| formula | symmetry | system | measured | functional | remark | E_vac − EF [eV] |
|---|---|---|---|---|---|---|
| MoGeSi | P4/nmm | (101) surface, 12.4 Å film | - | optB88-vdW | - | 4.98 |
| Hf2AgCu | P4mm, #99 | (110)-oriented surface, 7.0 Å thick film | - | DFT-HSE06 | - | 4.21 |
| HfTaNb2C4 | R3m, #160 | (11-20)-oriented surface, 6.3 Å thick film | - | DFT-r2SCAN | - | 3.87 |
| 4Hb-TaS2 | - | 2D sheet, layer count 3 | TaS2 (P-3m1): work function 5.2 eV | r²SCAN+D3(BJ) | - | 5.16 |
| Ti3Ru2Cu | P4/mmm, #123 | (110)-oriented surface, 8.6 Å thick film | - | HSEsol | - | 4.59 |
| ordered Hf1.5Zr0.5Pd | P4mm, #99 | (110)-oriented surface, 9.3 Å thick film | - | DFT-r2SCAN | - | 3.83 |
| Ni3CuAl2 | P4/mmm, #123 | (110)-oriented surface, 6.1 Å thick film | - | r²SCAN+rVV10 | - | 5.01 |
| ThAu2In | - | (110)-oriented film, ~12 Å thick, outermost Au replaced by Ag | - | DFT-r2SCAN | - | 3.93 |
| RuCoGa2 | Fm-3m | (110) surface, 8.3 Å film | - | DFT (LDA) | - | 5.10 |
| Pd3Ag4 | Immm | (010) surface, 4.0 Å film | - | DFT-r2SCAN | doubtful | 4.57 |
| TaSnSSe3 | Pm | sheet, 4 layers | - | DFT (LDA) | doubtful | 5.49 |
| La2RuPd | Fm-3m, #225 | (110)-oriented surface, 10.1 Å thick film | - | r²SCAN+SOC | - | 2.85 |
| LaZrPd2 | P4/mmm, #123 | (110)-oriented surface, 7.1 Å thick film | - | DFT-r2SCAN | - | 2.98 |
| ScAl2Si2 | P-3m1, #164 | (0001)-oriented surface, 6.2 Å thick film | - | EV93 | - | 3.92 |
| La4YGa5 | P4/mmm, #123 | (101)-oriented surface, 14.4 Å thick film | - | DFT-HSE06 | - | 3.29 |
| ScRhPtIn | - | (100)-oriented film, ~11 Å thick, outermost In replaced by Cd | - | DFT-HSE06 | - | 3.90 |
| Ca3Pd2Au | Cmmm, #65 | (010)-oriented surface, 14.8 Å thick film | - | MS-B86bl | - | 2.58 |
| La2Cu2Ga | P4/mbm, #127 | (101)-oriented surface, 5.2 Å thick film | - | DFT-HSE06 | - | 2.54 |
| Hf4AuSnN2 | P-6m2, #187 | (11-20)-oriented surface, 6.5 Å thick film | - | optPBE-vdW | - | 3.87 |
| CrRh2 | P63/mmc | (0001) surface, 6.4 Å film | - | r²SCAN+rVV10 | doubtful | 4.76 |
| Sc5Co4Pd | P4/mmm, #123 | (110)-oriented surface, 8.7 Å thick film | - | vdW-DF2 | - | 3.40 |
| Fe2CuAl3 | - | (110)-oriented film, thickness ≈ 8 Å | - | DFT-r2SCAN | doubtful | 4.51 |
| MgVN2 | R-3m, #166 | (10-10)-oriented surface, 6.7 Å thick film | - | DFT-PBEsol | - | 4.24 |
| Ba2NbO4 | I4/mmm | (001) surface, 19.8 Å film | - | optPBE-vdW | - | 2.44 |
| Zr8NO2 | - | (10-10)-oriented film, film thickness ~12 Å, plane indexed on the ordered lattice, C replacing the outermost O atoms | - | DFT-HSE06 | - | 3.52 |
| Sc2PTe2 | R-3m, #166 | 2D sheet, layer count 2 | - | r²SCAN+D3(BJ) | doubtful | 5.68 |
| MoSi2-type Ti2Pd | - | (101)-oriented surface, 11.8 Å thick film | - | mBEEF | - | 3.24 |
| YScO2 | R-3m, #166 | (11-20)-oriented surface, 10.6 Å thick film | - | HSE12s | - | 2.35 |
| MgSc3Ir2 | P4/mmm | (110) surface, 6.6 Å film | - | HSEsol+SOC | - | 3.79 |
| Nb5Mo3 | P4/mmm, #123 | (110)-oriented surface, 11.3 Å thick film | - | DFT-r2SCAN | - | 4.52 |
| VWFe2 | - | (110)-oriented film, thickness ≈ 8 Å | - | WC | - | 4.47 |
| Li | - | (0001)-oriented film, ~15 Å thick, outermost Li replaced by Mg | - | TASK | - | 3.84 |